Computed values

compound, space group, system, expt., functional, remark, result
Hf3TiN4, "Pm-3m, #221", -, -, GGA-PBE, -, bulk modulus K 268 GPa
TaWMoS6, "P3m1, #156", -1.5% biaxial strain in the (0001) plane, -, r2SCAN+D3(BJ), -, DOS near E_F (about ±0.2 eV) 0.250 states/eV per atom; energy difference ΔE with respect to the unstrained lattice 7.746 meV per atom; average of the two in-plane principal stresses (tension taken as positive) -4.649 GPa
Cu4Mn4PAs3, Amm2, +2% biaxial strain in the (001) plane, -, GGA-PBEsol, not the ground state, theoretical band-gap energy 0.00 eV
ScAlBi2, "R3m, #160", on the lattice of ScAlSb2, -, GGA-PBE, -, "theoretical direct gap E_g,dir 0.816 eV"
Zn2STe, "R3m, #160", -, -, Stillinger-Weber (force field), without LO-TO splitting, highest Γ-point phonon frequency 419 cm-1
gallium monophosphide (GaP), -, -, "band gap 2.34 eV (zinc blende, 10 K)", GGA-PBEsol, -, theoretical band-gap energy 1.46 eV
Al4PAs2Sb, "P3m1, #156", -, -, GGA-PBE, -, lowest optical-branch frequency at the BZ center (negative for an imaginary mode) 47.19 cm-1
K3Br2I, "I4/mmm, #139", -, -, GGA-PBEsol, -, effective mass of electrons 0.36 m0
antiperovskite La3AlC, -, -1.5% biaxial strain in the (001) plane, -, PBE+D3(BJ), -, theoretical band-gap energy 0.00 eV
aluminium monoxycarbide (Al2CO), "P-6m2, #187", at 9 GPa, "Al2CO (wurtzite type, P63mc) at ambient pressure: density 3.09 g/cm³ (X-ray density, x-ray diffraction)", GGA-PBEsol, -, unit cell dimension a 3.395 Å; c-axis lattice parameter 4.018 Å; ρ 3.393 g/cm3; mean nearest-neighbour distance 1.960 Å; d_min(Al–first shell) 1.960 Å; longest Al bond length in the first coordination shell 2.009 Å
TaWMo2, "P2/m, #10", +1% biaxial strain in the (001) plane, -, GGA-PBE, -, theoretical band-gap energy 0.00 eV
Mg3CoF8, "Cmmm, #65", -1% biaxial strain in the (100) plane, -, GGA-PBEsol, -, theoretical band-gap energy 0.47 eV
cubic perovskite caesium lead fluoride, -, +2% biaxial strain in the (001) plane, -, WC, -, energy difference ΔE with respect to the unstrained lattice 5.836 meV per atom; average of the two in-plane principal stresses (tension taken as positive) 1.937 GPa
SrCa2F6, "I4/mmm, #139", -, -, DFT-LDA, -, average volume per atom 13.4 Å³/atom
MgScAlO4, R3m, +1.5% biaxial strain in the (0001) plane, -, revTPSS, -, theoretical band-gap energy 4.01 eV
MgCuO2, P4mm, on the lattice of MgSnO2, -, DFT-LDA, doubtful, DOS near E_F (about ±0.4 eV) 0.312 states/eV per atom
Ga2AlInO6, "R3, #146", -, -, r²SCAN, doubtful: it includes the strain energy of another functional's geometry, formation energy from the elements -2.32 eV/atom
B2AsSb, P3m1, -, -, HSE06@PBE, -, theoretical band-gap energy 1.19 eV
L12 PdCu3, Pm-3m, +1% biaxial strain in the (001) plane, -, MEAM (force field), without LO-TO splitting, highest Γ-point phonon frequency 211 cm-1
Rb2CoGe2O6, "C222_1, #20", -, -, r²SCAN, -, maximum local spin moment 2.640 Bohr magnetons
NaAlOSe, Pmm2, on the lattice of AgAlOSe, -, PBE+D3(BJ), -, mean nearest-neighbour distance 2.243 Å; average Na-site bond length (4 nearest neighbors) 2.969 Å
lanthanum orthotantalate (LaTaO4), "P-4m2, #115", -, "LaTaO4 (P21/c): highest zone-centre phonon 832 cm⁻¹ (polycrystal, 97.5% dense, infrared reflectivity fit)", r²SCAN, without LO-TO splitting, highest Γ-point phonon frequency 657 cm-1
RbPb2I5, "I4/mcm, #140", -, -, GGA-PBEsol, -, hole conductivity effective mass (directional harmonic mean) 0.905 m0
Sn5Ge2Si3, "R3m, #160", +1.5% uniaxial strain along [0001], -, GGA-PBE, -, unit cell dimension a 4.308 Å; c-axis lattice parameter 54.20 Å; ρ 4.705 g/cm3; mean nearest-neighbour distance 2.568 Å; d_min(Sn–first shell) 2.643 Å; longest Sn bond length in the first coordination shell 2.908 Å
Ge3Si, "R3m, #160", +3.6% shear strain between [0001] and [11-20], -, GGA-PBEsol, -, energy difference ΔE with respect to the unstrained lattice 4.221 meV per atom; stress in shear 1.695 GPa
As2P5I3, "Cm, #8", at 6 GPa, -, DFT-LDA, -, average volume per atom 21.1 Å³/atom
SnSiO4, "P2_1, #4", -, -, MACE-MPA-0 (machine-learned potential), without LO-TO splitting, highest Γ-point phonon frequency 1034 cm-1
PbMnI4, "R-3m, #166", -, -, PBE+D3(BJ), -, effective mass of electrons 1.56 m0
titanium orthosilicate (TiSiO4), "F-43m, #216", -, -, SevenNet-l3i5 (machine-learned potential), -, bulk modulus K 105 GPa
Ti2Co2GeSi, "P-6, #174", -, -, GGA-PBEsol, -, formation energy from the elements -0.77 eV/atom
HfZrTa2O8, "Pmmm, #47", -, -, PBE+U, -, theoretical band-gap energy 0.00 eV
BaSrZr2O6, "P4/mmm, #123", -, -, r2SCAN0, -, theoretical band-gap energy 5.91 eV